According to DFT-LDA, TiZnMg$_2$ (No. 123) has a computed band gap of 0.00 eV. At the SevenNet-0 (machine-learned potential) level, YLu (P-3m1) (2 + 2 superlattice) (remark: doubtful: it relaxed to a cell whose proportions differ from the given one's by over 8%) shows a formation energy of 0.00 eV/atom. At the rev-vdW-DF2 level, Br$_{4}$H$_{2}$LuSc (P-6m2) (superlattice period 1 + 1) (remark: doubtful) shows an electron effective mass of 2.24 m_e. At the LC-ωPBE level, ordered Mg$_{0.5}$Zn$_{0.5}$CN$_2$ (No. 166) (1/1 superlattice) shows a computed band gap of 9.58 eV. According to r2SCAN meta-GGA, ordered Ba$_2$Zn$_{0.5}$Cd$_{0.5}$ (No. 129) (2/2 superlattice) has a density of states within about 0.4 eV of the Fermi level of 0.950 states/eV per atom. According to r2SCAN meta-GGA, PtMn$_4$ (No. 87) (remark: not the ground state; doubtful) has a volume of 11.5 Å³/atom. According to PET-OMAD-S (machine-learned potential), rock-salt ZrC has a shear modulus (Hill average) of 141.1 GPa, a Young's modulus (Hill average) of 351.3 GPa, an elastic constant C11 of 493.0 GPa, an elastic constant C12 of 97.92 GPa, an elastic constant C44 of 112.3 GPa and a Poisson's ratio (Hill average) of 0.245. Experimentally, it has a shear modulus of 172 GPa (single crystal, 298 K, carbon-deficient, C/Zr 0.89-0.94), a Young's modulus of 382 GPa (cubic, 293 K), a C11 of 472 GPa (cubic, single crystal, 298 K), a C12 of 98.7 GPa (rock salt, single crystal), a C44 of 159 GPa (rock salt, single crystal) and a Poisson's ratio of 0.19 (298 K). At the DFT (PBEsol) level, InVO4 (Cmcm) (remark: doubtful) shows an electron effective mass of 2.06 m_e. At the r2SCAN meta-GGA level, RuPtCoNi$_2$Al$_3$ (No. 160) (2/2 superlattice) (remark: doubtful: it includes the strain energy of another functional's geometry) shows a formation energy of -0.58 eV/atom. At the DFT-LDA level, Zr6FeSe2 (P-62m) shows a density of states within about 0.4 eV of the Fermi level of 0.846 states/eV per atom. At the r2SCAN meta-GGA level, PdNiGe (No. 129) shows a volume of 13.5 Å³/atom. According to BEEF-vdW, Rh5Sn (Cmmm) has a density of states within about 0.4 eV of the Fermi level of 1.230 states/eV per atom. According to DFT (PBEsol), Y$_8$ON (No. 5) (1/1 superlattice) has a density of states within about 0.4 eV of the Fermi level of 1.230 states/eV per atom. According to HSE06 hybrid DFT, TaTiSi$_4$ (No. 13) (2/2 superlattice) has a density of states within about 0.4 eV of the Fermi level of 0.224 states/eV per atom. At the r2SCAN+D3(BJ) level, HfS2 (P63/mmc) shows a computed band gap of 0.42 eV. When HfS2 (C6) is measured, the band gap is 1.96 eV (indirect). At the r2SCAN meta-GGA level, Ir$_2$TeSeF$_2$ (No. 156) (2/2 superlattice) (remark: doubtful: it includes the strain energy of another functional's geometry) shows a formation energy of -0.80 eV/atom. According to WC, LaAuSbBi (No. 25) has a computed band gap of 0.00 eV. At the HSE06 hybrid DFT level, ordered Rb$_{0.5}$K$_{0.5}$BaP (No. 115) (2/2 superlattice) shows a volume of 38.1 Å³/atom. At the AM05 level, V$_6$GaIr (No. 210) (2/2 superlattice) (remark: doubtful: it includes the strain energy of another functional's geometry) shows a formation energy of -0.37 eV/atom. At the vdW-DF2 level, Cd$_2$HfAlPd$_4$ (No. 123) (1/1 superlattice) (remark: doubtful: it includes the strain energy of another functional's geometry) shows a formation energy of -0.44 eV/atom. According to r2SCAN meta-GGA, Ag$_2$AsPSe$_2$ (No. 11) (1/1 superlattice) has a formation energy of -0.08 eV/atom. At the r2SCAN meta-GGA level, ordered PbMgSnTe$_{1.5}$Se$_{1.5}$ (No. 6) (1/1 superlattice) (remark: doubtful: it includes the strain energy of another functional's geometry) shows a formation energy of -0.65 eV/atom. According to HSE06 hybrid DFT, LaYMgGa (No. 99) (remark: doubtful: it includes the strain energy of another functional's geometry) has a formation energy of -0.42 eV/atom. At the DFT (PBEsol) level, SrPbBr (No. 166) shows a formation energy of -1.30 eV/atom. According to HSE06 hybrid DFT, NaNbO3 (Pm-3m) has a density of 4.484 g/cm³, a mean distance to the nearest neighbour of 2.128 Å, a lattice constant a of 3.930 Å and a mean distance from Na to its 12 nearest neighbours of 2.779 Å. As measured, it has a = 3.94 Å (diffraction). As measured, NaNbO3 (orthorhombic, Pbcm) has a density of 4.55 g/cm³. According to TM, Au$_4$In$_4$SnBi (No. 156) (1/1 superlattice) (remark: doubtful: it includes the strain energy of another functional's geometry) has a formation energy of 0.02 eV/atom. At the TASK level, Nb4Ru2Co3Pt3 (R-3m) (2 + 2 superlattice) shows a density of states within about 0.4 eV of the Fermi level of 0.958 states/eV per atom, a spin polarisation near the Fermi level of -12.09 % and a largest spin moment on one atom of 1.900 μB. According to DFT (PBEsol), HgCu2SbSe2S2 (Fmm2) (1 + 1 superlattice) has a reflectance at 589 nm of 37.43 %, a refractive index at 589 nm of 3.271, an extinction coefficient at 589 nm of 1.633, a refractive index at 193 nm of 1.694 and an extinction coefficient at 193 nm of 1.969. According to PET-OMAD-S (machine-learned potential), Pt2Cu3Au3 (P2/m) (1 + 1 superlattice) has a bulk modulus of 183 GPa. According to TM, LaAg$_2$In$_2$ (No. 139) has a density of states within about 0.4 eV of the Fermi level of 0.616 states/eV per atom. According to PBEsol+D3(BJ), CuInSeS (No. 25) (1/1 superlattice) has a volume of 21.7 Å³/atom. At the DFT (PBEsol) level, CoNi (No. 129) (2/2 superlattice) shows a density of states within about 0.4 eV of the Fermi level of 1.196 states/eV per atom, a spin polarisation near the Fermi level of -59.90 %, a largest spin moment on one atom of 1.603 μB, a magnetocrystalline anisotropy (positive for an easy axis) of -0.017 meV/atom, a magnetocrystalline anisotropy per volume (positive for an easy axis) of -0.270 MJ/m³ and an orbital moment of the most magnetic element of 0.070 μB. As measured, Co0.5Ni0.5 (alloy, Fm-3m) has a magnetic anisotropy constant of -0.0108 MJ/m³ (293 K, K1; composition in %). As measured, CoNi (alloy, Fm-3m) has an ordered moment of 1.8 μB (for Co, neutron diffuse scattering).